{"formula": "MnPtSe3S", "sg": "Pm", "case": "parallel spins", "xc": "HSE", "calculated Eg [eV]": 0.0}
{"formula": "Mg4Pd3Cu", "sg": "Pmmm", "xc": "HSE12s", "remark": "doubtful: it includes the strain energy of another functional's geometry", "ΔE relative to the I4/mmm configuration [meV per atom]": 0.338}
{"formula": "Pt3S5Se", "sg": "R3", "xc": "rev-vdW-DF2", "volume [Å^3/atom]": 19}
{"formula": "Au3Cu", "sg": "Pmmn", "xc": "optPBE-vdW", "N(E) within ~0.2 eV of EF [states/eV per atom]": 0.302}
{"formula": "anticotunnite Li2O", "expt.": "Li2O (Fm-3m): band gap = 8.0 eV (single crystal)", "xc": "HSE", "calculated Eg [eV]": 7.5}
{"formula": "C6H3I3", "sg": "P2_12_12_1", "case": "under 1.5 GPa pressure", "expt.": "C6H3I3 (P212121): a = 4.329, b = 14.224, c = 14.515 Å (161 K, diffraction, on the paper's own axes)", "xc": "HSE06+D3", "unit cell dimension a [Å]": 4.197, "lattice parameter b [Å]": 13.84, "c-axis lattice parameter [Å]": 14.15, "density [g/cc]": 3.685, "average nearest-neighbour interatomic distance [Å]": 1.407, "shortest bond length from C to its first coordination sphere [Å]": 1.081}
{"formula": "RhBiSe", "sg": "P2_13", "expt.": "a = 6.283 Å (pyrite type, 298 K, ordered), density = 10.47 g/cm³ (pyrite type, 298 K, ordered, X-ray density)", "xc": "HSE", "unit cell dimension a [Å]": 6.292, "density [g/cc]": 10.42, "average nearest-neighbour interatomic distance [Å]": 2.588, "shortest bond length from Se to its first coordination sphere [Å]": 2.541, "distance from Se to its farthest first-shell neighbor [Å]": 2.727}
{"formula": "Bi3Se4", "sg": "R-3m", "case": "+1% uniaxial strain along [0001]", "xc": "r2SCAN+D3(BJ)", "calculated Eg [eV]": 0.0}